Simulation summary

formula; symmetry; system; functional; remark; result; experiment
tetragonal Pb5S2Te3; I4/mmm, no. 139; -; GGA-PBEsol; doubtful: the gap is so narrow that the bands may be inverted; mean electron effective mass 0.14 electron masses; -
orthorhombic FeNi2 intermetallic; Cmmm, no. 65; ε_biax = +0.75% in the (100) plane; PET-OMat-S (machine-learned potential); -; "energy relative to the unstrained cell 0.814 meV/atom; mean in-plane stress, positive in tension 1.506 GPa"; -
CdZnTe2; P3m1; +3% biaxial strain in the (0001) plane, other dimensions held; DFT-LDA; -; calculated smallest direct gap 0.622 eV; -
LaB6; Pm-3m; -; GGA-PBEsol; without LO-TO splitting; highest zone-center phonon frequency 1292 cm⁻¹; highest zone-centre phonon 1234 cm⁻¹ (powder, Raman scattering)
tetragonal NiW intermetallic; P4/mmm, no. 123; -; GGA-PBE; -; volume 13 Å³ per atom; -
hexagonal rhodium aluminide; P-6m2, no. 187; -; r²SCAN; -; volume 14 Å³ per atom; -
Ni3AgCu2Sn2; Cmmm; +0.8% biaxial strain in the (100) plane; GGA-PBE; -; volume 15 Å³ per atom; -
zinc-blende gallium(III) antimonide; -; -; GGA-PBEsol; -; "lattice constant a 6.111 Å; density 5.572 g/cm³; mean distance to the nearest neighbour 2.646 Å; shortest distance from Sb to its first shell of neighbours 2.646 Å; longest distance from Sb to its first shell of neighbours 2.646 Å"; a = 6.096 Å (zincblende, 298 K), density 5.6 g/cm³ (solid at its melting point)
InGaSb2; R-3m; -; vdW-DF-cx; -; "density of states within about 0.2 eV of the Fermi level 0.605 states/eV per atom; mean Fermi velocity 8.738 10⁵ m/s"; -
tetragonal strontium iron oxide (SrFeO2); P4/mmm, no. 123; spin-paired calculation; DFT-LDA; -; volume 12 Å³ per atom; SrFeO2 (P4/mmm): volume 13.84 Å³/atom (diffraction)
Heusler MnRh2Ge; Fm-3m; -; GGA-PBEsol; -; lowest optical phonon at the zone centre (negative if imaginary) 164.2 cm⁻¹; -
tetragonal SnSiTe; P4/nmm, no. 129; ε_biax = +1.6% in the (001) plane; rev-vdW-DF2; doubtful; energy relative to the unstrained cell 4.286 meV/atom; -
cubic YPb3 intermetallic; Pm-3m, no. 221; -; GGA-PBEsol; -; "elastic constant C44 23.00 GPa; Poisson's ratio (Hill average) 0.399; longitudinal speed of sound in a polycrystal 2.621 km/s; transverse speed of sound in a polycrystal 1.075 km/s; elastic Debye temperature 119.6 K"; -
hexagonal Nb4As2O; P-6m2, no. 187; -; GGA-PBEsol; -; "density 7.782 g/cm³; mean distance to the nearest neighbour 2.301 Å; lattice constant a 3.474 Å; lattice constant c 10.97 Å; mean distance from the As site to its 6 nearest neighbours 2.618 Å"; -
monoclinic lithium chromium tungsten oxide (LiCrW2O8); C2/c, no. 15; -; PBE+U; -; formation energy -2.3 eV per atom; -
Ge2CO6; C222; -; PBE0; -; calculated smallest direct gap 6.214 eV; -
HfMoSe4; P2/m; -; PBE+D3(BJ); -; density of states within about 0.2 eV of the Fermi level 0.583 states/eV per atom; -
orthorhombic GeSi3O8; Cmmm, no. 65; ε_biax = -1.6% in the (001) plane; GGA-PBEsol; -; "longest distance from Si to its first shell of neighbours 1.807 Å; strain normal to the (001) plane 0.928 %"; -
monoclinic gallium aluminum phosphide (Ga5AlP6); Cm, no. 8; ε_biax = +3% in the (001) plane; GGA-PBEsol; -; calculated band gap 1.0 eV; -
Ga2CS; R3m; -; MACE-MPA-0 (machine-learned potential); -; formation energy 0.0 eV per atom; -
orthorhombic CdHgSSe; Pmm2, no. 25; +3.6% equibiaxial strain in (001), other strain components zero; MS2; -; "energy relative to the unstrained cell 22.42 meV/atom; mean in-plane stress, positive in tension 3.463 GPa"; -
tetragonal TiNbCo6 intermetallic; P4/mmm, no. 123; ε_[001] = -1%, uniaxial; GGA-PBEsol; -; "lattice constant a 3.569 Å; lattice constant c 7.020 Å; density 9.179 g/cm³; mean distance to the nearest neighbour 2.492 Å; shortest distance from Ti to its first shell of neighbours 2.482 Å; longest distance from Ti to its first shell of neighbours 2.524 Å"; -
hexagonal zirconium tantalum niobium nitride (ZrTaNb2N4); P-6m2, no. 187; -; r²SCAN; -; formation energy -1.5 eV per atom; -
LuTaO4; P-4m2; -; GGA-PBE; doubtful: it includes the strain energy of another functional's geometry; formation energy -3.1 eV per atom; -